Computed values

In the lab, Ni4W (I4/m) shows a volume of 11.67 Å³/atom (diffraction). Calculations on D1a Ni₄W with PBEsol yield a volume of 11 Å³ per atom.

Calculations on CuPt4 (I4/m) with mBEEF yield a density of states within about 0.4 eV of the Fermi level of 1.060 states/eV per atom.

Calculations on Zn3S2Se (R3m) with LDA yield a calculated band gap of 1.5 eV.

With r2SCAN, we obtain for tetragonal Ba₃BeN₂S (P4/mmm, #123) a lowest optical phonon at the zone centre (negative if imaginary) of -119.9 cm⁻¹.

Calculations on tetragonal Cs₂SrMgBi₂ (P4̄m2, #115) with r2SCAN (remark: doubtful) yield a hole mass (harmonic mean over directions) of 0.870 m_e.

Calculations on tetragonal ZrGaIn₂ (I4/mmm, #139) with HSE06 yield a bulk modulus of 93 GPa.

With PBEsol, we obtain for WHfVO6 (P2) (remark: without LO-TO splitting) a top optical phonon of 925 cm⁻¹.

Calculations on SnPb4Si3 (Amm2) with r2SCAN yield a mean distance from Pb to its 4 nearest neighbours of 2.888 Å.

Calculations on CrRu2Ga (Fm-3m) with PBEsol (remark: without LO-TO splitting) yield a top optical phonon of 241 cm⁻¹.

With HSE06, we obtain for cubic MgMo₂O₄ (Fd3̄m, #227) (P = 3 GPa) a volume of 11 Å³ per atom.

Calculations on Hf2ZrRh (P4/mmm) (+1.6% uniaxial strain along [110]) with SG4 yield a volume of 19 Å³ per atom.

With PBEsol, we obtain for InZrCu4 (F-43m) (remark: without LO-TO splitting) a top optical phonon of 309 cm⁻¹.

Calculations on IrGaS (Pmn21) with PBEsol (remark: doubtful) yield a mean electronic relative permittivity of 20.27 and a long-wavelength refractive index (mean over directions) of 4.503.

Calculations on monoclinic In₂AlGaSe₄ (Cm, #8) with HSE06 yield a calculated band gap of 1.3 eV.

Calculations on Ca2RhAgGa (Imm2) with HSE06 yield a volume of 22 Å³ per atom.

Calculations on monoclinic Ba₂BiNbO₆ (C2/m, #12) (+0.8% strain applied along the [001] axis) with r2SCAN yield a lowest optical phonon at the zone centre (negative if imaginary) of 36.91 cm⁻¹, a mean electronic relative permittivity of 5.475 and a long-wavelength refractive index (mean over directions) of 2.340.